First-principles data

Formula  Symmetry  Case  Functional  Remark  Refractive index  Birefringence  experimental value
paraelectric antimony sulfoiodide  Pnma, #62  -  r2SCAN+D3  of the electrons alone, at long wavelengths  2.99  0.959  SbSI (phase not stated): refractive index 3.8 (single crystal, greatest principal value, typical value)
lanthanum phosphate  P21/c, #14  -  PBE  of the electrons alone, at long wavelengths  1.88  0.0697  refractive index 1.84 (monazite, at 589 nm, greatest principal value)
sillenite-type Bi12GeO20  -  -  PBE+D3  of the electrons alone, at long wavelengths  2.52  0.000  refractive index 2.55
α-lithium orthoborate  -  -  HSE06+D3  of the electrons alone, at long wavelengths  1.58  0.0670  -
thallium chloride  Pm-3m, #221  -  LDA  of the electrons alone, at long wavelengths  2.52  0.000  refractive index 2.247 (at 589 nm)
ZnTe  F-43m  -  r2SCANh  of the electrons alone, at long wavelengths  2.72  0.000  refractive index 2.99 (cubic, at 633 nm)
3R-copper aluminum oxide  -  at the r²SCAN equilibrium geometry  r2SCAN with independent particles and HSE06's gap, at long wavelengths  -  2.14  0.281  -
manganese tungstate  P2/c, #13  -  B3LYP  of the electrons alone, at long wavelengths  2.17  0.164  refractive index 2.22 (huebnerite, at 589 nm), size of the birefringence 0.13 (hübnerite, single crystal, at 589 nm)
zinc-blende CuCl  F-43m  on the r2SCAN structure  r2SCAN with independent particles and G0W0's gap  at long wavelengths  2.04  0.000  refractive index 1.9727 (cubic, single crystal, at 589 nm, 298 K)
CuN3  I41/a  -  r2SCAN  of the electrons alone, at long wavelengths  2.34  0.971  -
cadmoselite (cadmium selenide)  -  -  B3LYP  of the electrons alone, at long wavelengths  2.51  0.0181  refractive index 2.6 (300 K, near band gap, long-wavelength side), size of the birefringence 0.0195 (single crystal, at 2600 nm)
ZrO2  P42/nmc  on the r2SCAN structure  r2SCAN with independent particles and HSE06's gap, at long wavelengths  -  2.16  0.102  ZrO2 (baddeleyite, P21/c): size of the birefringence 0.07 (single crystal, at 589 nm); ZrO2 (tetragonal, P42/nmc): refractive index 2.05 (film, visible region, approximate)